Simulation summary

GW (G0W0@PBE) gives B1 SrSe (-2.4% strain along the [110] axis, no transverse cell relaxation) a calculated band gap of 3.33 eV. Measurements on unstrained SrSe (NaCl type, Fm-3m) find a band gap of 3.81 eV (single crystal, 2 K, indirect, X conduction band to Gamma valence band).
GLLB-SC gives ordered In0.5Al0.5P in P-4m2 a calculated band gap of 2.66 eV. Experiment gives In0.5Al0.5P (alloy, F-43m) a smallest direct gap of 2.69 eV (film, 5 K).
DFT-HSE06 predicts that GaBAs2 in P-4m2 has a calculated band gap of 1.21 eV.
DFT-HSE06 gives 2H-SnS2 in P-3m1 (0.5 GPa) a calculated band gap of 2.01 eV. Experiment gives SnS2 (P-3m1) a band gap of 2.22 eV (single crystal, n-type, grown by chlorine vapor transport).
HSE06@PBE predicts that Li4Cl3F in Pm-3m has a calculated band gap of 7.30 eV.
B3LYP gives ordered Ge0.5Si0.5C in P-4m2 a calculated band gap of 3.17 eV.
DFT-HSE06 gives vacancy-ordered double perovskite Cs2TeCl6 a calculated band gap of 3.44 eV. Experiment gives Cs2TeCl6 (Fm-3m) an optical gap of 3.15 eV (powder, 300 K, UV-vis absorption).
DFT-PBE predicts that CdO in Fm-3m (at 8 GPa) has a calculated band gap of 0.00 eV. In the lab, CdO (Fm-3m) at ambient pressure shows an optical gap of 2.5 eV (direct).